Calculated properties

Within LDA, trigonal ScGe2SbTe5 (P3m1) (under biaxial strain of -0.75% in the (0001) plane) (remark: doubtful) is found to have a CBM effective mass of 0.48 mₑ.

Within r2SCAN, MgAl2ZrO6 (R32) is found to have a CBM effective mass of 0.76 mₑ.

cubic MgPt (P213) (under biaxial strain of -1.5% in the (001) plane) was studied in PBE, where its V/N equals 16.3 Å^3/atom.

Within HSE06, rhombohedral Y2AlGaN4 (R3m) is found to have a theoretical band gap Eg of 1.57 eV.

Heusler LiAg2Sn (Fm-3m) was studied in RPBE, where its V/N equals 19.1 Å^3/atom. In experiments on it, the volume is 17.90 Å³/atom (293 K, diffraction).

Within HSEsol, triclinic TiGeSi2N4O2 (P1) (+2% uniaxial deformation along [010]) is found to have a theoretical smallest valence-to-conduction band gap at the same k-point of 4.112 eV.

orthorhombic AlIn3Sb2Bi2 (Fmm2) (+1% uniaxial deformation along [010]) was studied in PBE, where its lattice parameter a equals 9.610 Å, its unit-cell edge length b equals 9.777 Å, its c equals 10.11 Å, its volumetric mass density equals 7.223 g/cc, its mean distance to the closest neighbouring atom equals 2.955 Å and its shortest center-to-vertex distance in the Al coordination polyhedron equals 2.844 Å.

hexagonal AgCuAl2 (P-6m2) was studied in EAM (force field) (remark: doubtful: it relaxed to a cell whose proportions differ from the given one's by over 8%), where its shear modulus (VRH average) equals 29.17 GPa, its isotropic Young's modulus in the Voigt–Reuss–Hill (VRH) scheme equals 79.97 GPa, its elastic tensor component C11 equals 168.0 GPa, its elastic tensor component C12 equals 99.43 GPa, its elastic tensor component C13 equals 71.22 GPa and its elastic tensor component C33 equals 128.3 GPa.

Within r2SCAN, Ni (Fm-3m) (at 12 GPa) is found to have a density of states within about 0.2 eV of the Fermi energy of 1.231 states/eV per atom, a mean Fermi speed of 3.557 10⁵ m/s, a spin polarization around the Fermi energy of -76.99 % and a largest atomic spin magnetic moment of 0.704 Bohr magnetons. In experiments on Ni (Fm-3m) at ambient pressure, the ordered moment is 0.62 μB (for Ni, neutron scattering).

Within PBEsol, trigonal Pt4Au3Ag2Sn3 (P-3m1) (external pressure of 3 GPa) is found to have a density of states within about 0.4 eV of the Fermi energy of 0.397 states/eV per atom.

Within PBE, In2AlGaSbAs3 (R3m) is found to have a volumetric mass density of 4.936 g/cc, a mean distance to the closest neighbouring atom of 2.564 Å, a lattice parameter a of 4.312 Å, a c of 42.17 Å and a ⟨dNN⟩ (Sb site, 4-fold coordination) of 2.712 Å.

Within GFN1-xTB (tight binding), ZrSi2N4 (R3m) (remark: doubtful: it relaxed to a cell whose proportions differ from the given one's by over 8%) is found to have a directionally averaged hole effective mass (harmonic mean) of 2.079 mₑ.

tetragonal Ba2BiTaO6 (P4/mmm) (external pressure of 7.5 GPa) was studied in revPBE (remark: doubtful), where its density of states within about 0.2 eV of the Fermi energy equals 0.109 states/eV per atom.

Within revPBE, rhombohedral SnGe4S5 (R3m) is found to have a V/N of 22.9 Å^3/atom.

rhombohedral FeCoSi4 (R-3m) was studied in r2SCAN, where its V/N equals 12.6 Å^3/atom.

Within LDA, rhombohedral MgIn (R-3m) is found to have a density of states within about 0.2 eV of the Fermi energy of 0.361 states/eV per atom and a mean Fermi speed of 12.44 10⁵ m/s.

Within LDA, trigonal SnGe3 (P3m1) is found to have a softest optical mode frequency at q = 0 (negative if unstable) of 41.58 cm-1.

orthorhombic Ti4CN3 (Pmmm) (external pressure of 12 GPa) was studied in PBE, where its theoretical band gap Eg equals 0.00 eV.

Within PBEsol, monoclinic CdZn5S3Se3 (Cm) (under biaxial strain of -0.5% in the (001) plane) is found to have a maximum first-shell bond length around zinc of 2.456 Å and an out-of-plane strain normal to (001) of 0.513 %.

Within PBE, rhombohedral Fe2Co4CdSi (R-3m) (constrained to the Fe2Co4ZnSi lattice) is found to have a magnetic moment of 1.25 μB per atom.

Within GFN1-xTB (tight binding), a 2D sheet of WMoS3Se (-1.6% in-plane uniaxial strain perpendicular to the shortest lattice vector) (remark: doubtful) is found to have a directionally averaged hole effective mass (harmonic mean) of 0.880 mₑ.

Within PBE, CsCl-type CoSi (Pm-3m) (remark: doubtful) is found to have a magnetic moment of 0.31 μB per atom.

rhombohedral Ge3Si3N8 (R3) (under biaxial strain of +2.4% in the (10-10) plane) was studied in PBE, where its V/N equals 11.0 Å^3/atom.

Within PBE, spinel Y2CdSe4 (Fd-3m) is found to have a softest optical mode frequency at q = 0 (negative if unstable) of 45.38 cm-1.